Computed values

compound & space group & system & method & remark & result & experimental value \\
\hline
N2TiV & R-3m & - & DFT-r2SCAN & - & volume 9 Å³ per atom & - \\
ordered Ga0.8Al0.2As & I-4 & - & PET-MAD-S 1.6+D3(BJ) (machine-learned potential) & - & Voigt–Reuss–Hill shear modulus 40.92 GPa; E_VRH 102.3 GPa; Poisson's ratio (Hill) 0.250; empirically predicted hardness HV 6.178 GPa; isotropic aggregate VP 4.940 km s⁻¹; transverse elastic wave velocity in the polycrystal 2.852 km s⁻¹ & - \\
BiCa6N2Pb & Fm-3m & - & AM05 & - & volume 23 Å³ per atom & - \\
Ge5O3Se3Sn & - & nanosheet & DFT-PBE & doubtful & ionisation energy 5.0 eV & - \\
C15 Au2Pb & - & +2% (001) biaxial strain & revPBE & - & direction-averaged in-plane stress σip (positive for tension) 1.140 GPa & - \\
Ba2TiSnO6 & P4/mmm & +1.5% biaxial strain in the (001) plane & DFT-PBEsol & doubtful & electron effective mass m* 0.67 mₑ & - \\
NiPdPt2Si4 & Pm & - & DFT-r2SCAN & - & N(E) within ~0.2 eV of EF 0.270 states/eV per atom & - \\
CdSb2Ti & P3m1 & - & DFT-PBEsol & doubtful & N(E) within ~0.2 eV of EF 0.341 states/eV per atom & - \\
nickel monoboride (NiB) & Pnma & - & DFT-PBEsol & - & crystal density 7.332 g cm⁻³; average distance from each atom to its closest neighbor 1.947 angstrom; unit-cell parameter a 5.420 angstrom; lattice parameter b 2.960 angstrom; cell parameter along the c axis 3.924 angstrom; average distance from the Ni site to its 7 nearest neighbors 2.135 angstrom & NiB (CrB type, Cmcm): density 7.13 g/cm³ \\
magnesium metasilicate ilmenite & - & +1.5% (0001) biaxial strain & DFT-r2SCAN & - & out-of-plane strain normal to (0001) -0.637 % & - \\
Ca2NbO6Sc & I4/m & - & revPBE & doubtful: it includes the strain energy of another functional's geometry & ΔHf -2.9 eV/atom & - \\
CuPt-ordered In2AsSb & R3m & - & DFT-PBEsol & - & crystal density 5.650 g cm⁻³; average distance from each atom to its closest neighbor 2.684 angstrom; unit-cell parameter a 4.456 angstrom; cell parameter along the c axis 21.86 angstrom; average distance from the In site to its 4 nearest neighbors 2.732 angstrom & - \\
ordered Ga0.5Al0.5N & P3m1 & +1% (0001) biaxial strain & DFT-PBEsol & - & volume 11 Å³ per atom & - \\
K2O6SbTa & Fm-3m & - & PBE+U & - & electron effective mass m* 0.34 mₑ & - \\
MgO2Pb & P4/nmm & uniaxial strain ε = +0.8% along [001] & HSE06@PBE & - & calculated band-gap energy 2.9 eV & - \\
Ru2NiSi6 & Immm & - & MACE-MPA-0 (machine-learned potential) & without LO-TO splitting & top zone-centre optical mode 413 cm^-1 & - \\
RhPtCuAl & F-43m & - & SevenNet-0 (machine-learned potential) & - & volume 14 Å³ per atom & - \\
PtNi2PdGe2Si2 & Pm & - & PET-OMat-S (machine-learned potential) & without LO-TO splitting & top zone-centre optical mode 360 cm^-1 & - \\
WReS2Se2 & Pm & +4.5% biaxial strain in the (001) plane & DFT (LDA) & doubtful: the average over energy may be far from the value at the Fermi level itself, and can even change the other way & N(E) within ~0.4 eV of EF 0.432 states/eV per atom & - \\
TiMo2CrB4 & Amm2 & - & DFT-PBE & - & N(E) within ~0.2 eV of EF 0.537 states/eV per atom; spin polarisation in the vicinity of the Fermi level 7.24 %; largest local spin magnetic moment μ_spin 0.387 μB & - \\
Al4AsSb3 & P-4m2 & - & DFT-PBE & - & bulk modulus B 53 GPa & - \\
ordered Ge0.7Si0.3 & R3m & -0.8% (10-10) biaxial strain & DFT-PBEsol & - & calculated band-gap energy 0.3 eV & - \\
ordered W0.5Mo0.5S2 & - & nanosheet & HSEsol & doubtful: the step to a band edge, which was taken from another method's bands, may not hold here & electron affinity (EA) 5.8 eV & - \\
bct C & I4/mmm & - & SevenNet-0 (machine-learned potential) & - & lowest q = 0 optical phonon frequency ν_opt (minus sign if imaginary) 779.9 cm^-1 & - \\
C2GaMn6Pb & P4/mmm & - & DFT-PBE & - & ΔHf 0.0 eV/atom & - \\
tantalum pentoxide (Ta2O5) & Cmmm & -1% (100) biaxial strain & PET-OMAD-S (machine-learned potential) & - & strain energy per atom 4.178 meV atom⁻¹; direction-averaged in-plane stress σip (positive for tension) -4.947 GPa & - \\
orthorhombic magnesium silicon nitride & - & - & DFT (LDA) & - & calculated lowest direct bandgap 4.397 eV & MgSiN2 (Pna21): smallest direct gap 6.35 eV (film, optical transmittance) \\
ordered Mg0.8Cd0.2Se & R3m & - & PBE+D3(BJ) & - & volume 27 Å³ per atom & - \\
Ba2ZrTiS6 & Pmm2 & - & DFT (LDA) & doubtful: it includes the strain energy of another functional's geometry & ΔHf -2.0 eV/atom & - \\
rock salt tin antimonide & Fm-3m & uniaxial strain ε = +2% along [111] & DFT-PBE & doubtful: the k-mesh, or the interpolation on it, may be too coarse & N(E) within ~0.2 eV of EF 0.475 states/eV per atom; ⟨vF⟩ 13.08 10⁵ m/s & - \\
LaBiAl2O6 & R32 & +1.12% shear strain between [1-100] and [0001] & DFT-PBEsol & doubtful: the cells may differ in a second way, such as a distortion that only some of them made, so their differences needn't come from the stated change & calculated lowest direct bandgap 3.012 eV & - \\
ordered GaTe0.25Se0.25S0.5 & P3m1 & - & PBE+D3(BJ) & - & single-crystal elastic constant C44 10.30 GPa & - \\